Simulation summary

According to PBEsol, Al2CuAu [P21/m] has a unit-cell parameter a of 6.202 Å, a lattice parameter b of 3.145 Å, a c-axis length of 6.316 Å, a mass per unit volume of 8.500 g/cm³, an average nearest-neighbour interatomic distance of 2.501 Å and an angle between the a and c axes of the conventional cell of 94.20 degrees.

According to PBE, a Sb_Ni center in γ-nickel(II) orthosilicate (site fraction 1/8) has a unit-cell parameter a of 8.277 Å, a ⟨dNN⟩ (dopant site, 6-fold coordination) of 2.263 Å and a relative change in volume per atom of 5.760 %.

According to PBE+D3(BJ), MoWS3Se [Pm] has a unit-cell parameter a of 5.507 Å, a lattice parameter b of 3.182 Å, a c-axis length of 12.29 Å, a mass per unit volume of 7.012 g/cm³, an average nearest-neighbour interatomic distance of 2.422 Å and an angle between the a and c axes of the conventional cell of 90.04 degrees.

At the PBE level, a P_N center in ZrN (zirconium mononitride) [P63/mmc] (12.5% P doping) shows a unit-cell parameter a of 3.270 Å, a c-axis length of 5.812 Å, a ⟨dNN⟩ (dopant site, 6-fold coordination) of 2.479 Å and a relative change in volume per atom of 6.655 %.

At the PBE level, Ge2SiN4 [Cc] shows a unit-cell parameter a of 6.788 Å, a lattice parameter b of 9.527 Å and a c-axis length of 5.835 Å.

At the PBE level, HgTe [P3221] shows a unit-cell parameter a of 4.693 Å, a c-axis length of 10.40 Å, a mass per unit volume of 8.243 g/cm³, an average nearest-neighbour interatomic distance of 2.753 Å and a minimum atomic pair distance r_min of 2.753 Å. Experiment gives HgTe (F-43m) a density of 8.079 g/cm³ (single crystal, 290 K).

According to PBE, a Co_Ni center (10-fold site) in Ni3PtGe2Si2 [Amm2] (site fraction 1/12) has a unit-cell parameter a of 3.392 Å, a lattice parameter b of 6.436 Å, a c-axis length of 9.767 Å, a ⟨dNN⟩ (dopant site, 10-fold coordination) of 2.601 Å and a relative change in volume per atom of -0.322 %.

According to PBE, zinc-blende SnGe has a unit-cell parameter a of 6.215 Å.

At the PBE+D3(BJ) level, a Bi_Te center (next to 3 W) in MoWSe2Te2 [P3m1] (site fraction 1/8) shows a unit-cell parameter a of 3.384 Å, a c-axis length of 13.27 Å, a ⟨dNN⟩ (dopant site, 3-fold coordination) of 2.876 Å and a relative change in volume per atom of -0.038 %.

At the PBE+D3(BJ) level, ZnCdCl4 [P2/m] shows a unit-cell parameter a of 6.210 Å, a lattice parameter b of 3.701 Å, a c-axis length of 6.457 Å, a mass per unit volume of 3.798 g/cm³, an average nearest-neighbour interatomic distance of 2.509 Å and an angle between the a and c axes of the conventional cell of 109.7 degrees.

According to PBEsol, a Cd_Al center (site 2 of 2) in Al3InAs4 [I4/mmm] (site fraction 1/12) has a unit-cell parameter a of 5.395 Å, a c-axis length of 10.75 Å, a ⟨dNN⟩ (dopant site, 6-fold coordination) of 2.759 Å and a relative change in volume per atom of 0.924 %.

At the PBE+D3(BJ) level, a Cl_Se center (next to 3 Mo) in MoTaS2Se2 [R3m] (site fraction 1/8) shows a unit-cell parameter a of 3.285 Å, a c-axis length of 35.96 Å, a ⟨dNN⟩ (dopant site, 3-fold coordination) of 2.479 Å and a relative change in volume per atom of -1.472 %.

According to PBE, an Al_Si center (site 6 of 7) in Ge3Si7 [Cm] (site fraction 1/21) has a unit-cell parameter a of 6.836 Å, a lattice parameter b of 3.950 Å, a c-axis length of 16.18 Å, a ⟨dNN⟩ (dopant site, 4-fold coordination) of 2.456 Å and a relative change in volume per atom of 0.841 %.

According to PBEsol, a Ge_Al center in AlGaO3 [R3c] (site fraction 1/8) has a unit-cell parameter a of 4.928 Å, a c-axis length of 13.28 Å, a ⟨dNN⟩ (dopant site, 6-fold coordination) of 2.023 Å and a relative change in volume per atom of 2.198 %.

At the PBE level, Ta substituting for Sn (site 2 of 3) in SnSiC2 [P3m1] (1 in 9) shows a unit-cell parameter a of 3.334 Å, a c-axis length of 16.54 Å, a ⟨dNN⟩ (dopant site, 4-fold coordination) of 2.066 Å and a relative change in volume per atom of -0.698 %.

According to PBE, NbC (niobium monocarbide) [F-43m] has a unit-cell parameter a of 4.836 Å, a mass per unit volume of 6.161 g/cm³, an average nearest-neighbour interatomic distance of 2.094 Å and a minimum atomic pair distance r_min of 2.094 Å. Experimentally, NbC (rock-salt, Fm-3m) has a density of 7.6 g/cm³.

According to r2SCAN, a Sb_Si center in zinc-blende SiGe [F-43m] (site fraction 1/16) has a unit-cell parameter a of 5.573 Å, a ⟨dNN⟩ (dopant site, 4-fold coordination) of 2.629 Å and a relative change in volume per atom of 1.625 %.

At the r2SCAN level, a Sn_Al center (site 1 of 7) in Al7P2As5 [R3m] (site fraction 1/21) shows a unit-cell parameter a of 3.994 Å, a c-axis length of 68.34 Å, a ⟨dNN⟩ (dopant site, 4-fold coordination) of 2.631 Å and a relative change in volume per atom of 1.447 %.

According to LDA, a Pb_Ga center (site 2 of 2) in AlGaInAs3 [Cm] (site fraction 1/6) has a unit-cell parameter a of 15.18 Å, a lattice parameter b of 4.099 Å, a c-axis length of 9.749 Å, a ⟨dNN⟩ (dopant site, 4-fold coordination) of 2.719 Å and a relative change in volume per atom of 2.440 %.

According to PBE, a Co_Ru center in hcp ruthenium metal (site fraction 1/36) has a unit-cell parameter a of 2.714 Å, a c-axis length of 4.285 Å, a ⟨dNN⟩ (dopant site, 12-fold coordination) of 2.672 Å and a relative change in volume per atom of -0.581 %.

At the PBE+D3(BJ) level, MoW2TaS8 [P-6m2] shows a unit-cell parameter a of 3.190 Å and a c-axis length of 24.09 Å.

According to PBEsol, BaMnO3 (barium manganite) [Pm-3m] has a unit-cell parameter a of 3.863 Å.

At the PBEsol level, Ga3AlP4 [P-4m2] shows a unit-cell parameter a of 3.854 Å and a c-axis length of 10.87 Å.

According to PBE, Zn2SSe [P63mc] has a unit-cell parameter a of 3.951 Å, a c-axis length of 12.94 Å, a mass per unit volume of 4.591 g/cm³, an average nearest-neighbour interatomic distance of 2.392 Å and a minimum atomic pair distance r_min of 2.361 Å.

According to PBEsol, CuScSi [P-62m] has a unit-cell parameter a of 6.327 Å, a c-axis length of 3.911 Å, a mass per unit volume of 5.019 g/cm³, an average nearest-neighbour interatomic distance of 2.541 Å and a minimum atomic pair distance r_min of 2.450 Å. Experimentally, it has a = 6.426, c = 3.922 Å (Fe2P type, X-ray powder diffraction) and a density of 4.85 g/cm³ (Fe2P type, X-ray density, X-ray powder diffraction).

According to PBE, a Sn_As center (next to 4 Ga) in AlGa2PAs2 [P3m1] (site fraction 1/8) has a unit-cell parameter a of 4.017 Å, a c-axis length of 9.949 Å, a ⟨dNN⟩ (dopant site, 4-fold coordination) of 2.602 Å and a relative change in volume per atom of 2.168 %.

At the PBE level, α-GeTe [R3m] shows a unit-cell parameter a of 4.219 Å and a c-axis length of 10.91 Å. Measurements on it find a = 4.163 Å (powder X-ray diffraction).

At the PBE level, L12 MnPt3 [Pm-3m] shows a unit-cell parameter a of 3.928 Å, a mass per unit volume of 17.54 g/cm³, an average nearest-neighbour interatomic distance of 2.777 Å and a minimum atomic pair distance r_min of 2.777 Å. Experiment gives it a = 3.9 Å (cP4).

According to PBE, In3Al2P5 [Cm] has a unit-cell parameter a of 7.069 Å, a lattice parameter b of 4.082 Å and a c-axis length of 16.86 Å.

At the PBEsol level, a Na_Mg center in SnFe2MgO6 [R3] (site fraction 1/4) shows a unit-cell parameter a of 5.152 Å, a c-axis length of 13.81 Å, a ⟨dNN⟩ (dopant site, 6-fold coordination) of 2.265 Å and a relative change in volume per atom of 0.383 %.

According to r2SCAN, BiLi [P4/mmm] (remark: doubtful: the k-mesh, or the interpolation on it, may be too coarse) has a unit-cell parameter a of 3.355 Å and a c-axis length of 4.192 Å. In experiments on BiLi (P4/mmm), a = 3.361 Å (tetragonally distorted CsCl (AuCu type), CsCl-like cell, one formula unit).

At the PBE level, Sn substituting for Ta in TaFe2 [P63/mmc] (1 in 12) shows a unit-cell parameter a of 4.801 Å, a c-axis length of 7.853 Å, a ⟨dNN⟩ (dopant site, 16-fold coordination) of 2.868 Å and a relative change in volume per atom of 0.753 %.